First-principles data

At the HISS level, Cu₂PtCa (space group R3m) shows an average DOS within approximately ±0.2 eV of the Fermi level of 0.273 states/eV per atom and an average band velocity magnitude at EF of 8.618 10⁵ m/s. At the HISS+SOC level, BiNa₂CsF₆ (space group R3) shows a theoretical band-gap energy of 6.46 eV. According to Stillinger-Weber (force field), HgZn₅S₂Te₄ (space group P3m1) has a mean atomic volume of 25.9 Å^3/atom. According to LDA, Sn₃RhIr₂Mg₃ (space group P-62m) (on the lattice of Mg3Ir2RhGa3) has an average DOS within approximately ±0.2 eV of the Fermi level of 0.373 states/eV per atom. At the r2SCAN level, AuNaBaF₆ (space group C2) shows a Na-site bond length averaged over the 4 nearest neighbours of 2.180 Å. At the r2SCAN+D3(BJ) level, InBa₂O₃Br (space group P4/nmm) (-2% biaxial strain in the (001) plane) shows an elastic strain energy of 8.107 meV/atom and a mean in-plane normal stress in the tension-positive convention of -3.324 GPa. According to HSE06, Zn₂LaMg₂ (space group I4/mmm) (-1% biaxial strain in the (110) plane) (remark: without LO-TO splitting) has an ω_max(Γ) of 267 1/cm. According to HSE06, ZnRhHf₄ (space group P4/mmm) (+1% biaxial strain in the (001) plane) has a mean atomic volume of 19.5 Å^3/atom. According to HSE06+D3(BJ), arsenic(III) fluoride (AsF₃) (space group Pna2₁) (at 3 GPa) has a mean atomic volume of 13.8 Å^3/atom. At the PET-OMat-S (machine-learned potential) level, Y3IrZn2Al3 (space group P-62m) shows a compression modulus of 81 GPa. According to PBEsol, ordered Ga₀.₂Al₀.₈As (space group I-4m2) has a mean atomic volume of 22.8 Å^3/atom. At the LDA level, InAu2Sb (space group R-3m) (+1.6% uniaxial strain along [1-100]) (remark: doubtful: it relaxed to a cell whose proportions differ from the given one's by over 8%) shows a theoretical band-gap energy of 0.00 eV. According to PBEsol+DMFT, HfZrMn4 (space group F-43m) (+1% uniaxial strain along [110], other dimensions held) has a maximum dynamically screened moment of a d shell in the paramagnetic state of 0.861 Bohr magnetons, a maximum equal-time d-shell moment of 2.206 Bohr magnetons and a quasiparticle mass enhancement of 1.886. According to HSE06, Ni₃W (space group I4/mmm) has a mean atomic volume of 11.5 Å^3/atom. In the lab, unstrained Li3NbO4 (C2/m) shows a volume of 9.48 Å³/atom (300 K, diffraction). At the r2SCAN+D3(BJ)-ATM level, lithium orthoniobate (Li₃NbO₄) (space group I4/mmm) (+0.75% biaxial strain in the (110) plane) shows a mean atomic volume of 8.9 Å^3/atom. At the HSE06 level, PdNiCo₄Y₆ (space group I4/mmm) (-2.4% uniaxial strain along [100]) shows a theoretical band-gap energy of 0.00 eV. According to optB88-vdW, AlW₂C (space group P6₃/mmc) (-0.75% biaxial strain in the (10-10) plane) has a theoretical band-gap energy of 0.00 eV. At the PBEsol level, Ti2WNbRu4 (space group P4/mmm) shows a formation energy of -0.32 eV atom⁻¹. At the HSE06 level, Pb₂Cu₂ScCa (space group P-3m1) (+1% biaxial strain in the (0001) plane) shows a theoretical band-gap energy of 0.00 eV. According to HSE06, Cd2HgZn3O6 (space group P3m1) has a formation energy of -1.08 eV atom⁻¹. According to r2SCAN, Sr3NF3 (space group P21/m) (remark: without LO-TO splitting) has an ω_max(Γ) of 441 1/cm. According to LAK, AlCu₂Ir (space group F-43m) has a formation energy of -0.37 eV atom⁻¹. At the PET-OMAD-S (machine-learned potential) level, Ir₂TiMg (space group Fm-3m) shows a compression modulus of 203 GPa. At the PBEsol level, VW₃ (space group Fm-3m) shows an average DOS within approximately ±0.2 eV of the Fermi level of 0.423 states/eV per atom, an average band velocity magnitude at EF of 7.374 10⁵ m/s, an unscreened plasma energy averaged over polarisation directions of 7.151 eV and a direction-averaged ρλ of 8.495 10⁻¹⁶ Ω m².